Simulation summary

LC-ωPBE gives Ca2IInO6 (R3, #146) an atomic volume of 15 A^3/atom.
HISS predicts that CdO (Fm-3m) (+1.6% biaxial strain in the (001) plane) has an atomic volume of 13 A^3/atom. Experiment gives unstrained CdO (Fm-3m) a volume of 12.94 Å³/atom (diffraction).